DFT results

formula & symmetry & functional & spin moment of Ru [μB] & experiment \\
\hline
Ba4Ru3O10 & Cmce & r2SCANh & 1.22 & ordered moment = 1 μB (for Ru, neutron powder diffraction) \\
RuO2 & Pa-3 & optB88-vdW & 0.00 & - \\
B2 RuGa & - & r2SCAN+D3 & 0.00 & - \\
layered perovskite Sr2RuO4 & I4/mmm & PBE+D3 & 0.00 & - \\
9R-BaRuO3 & R-3m & B3LYP & 1.02 & - \\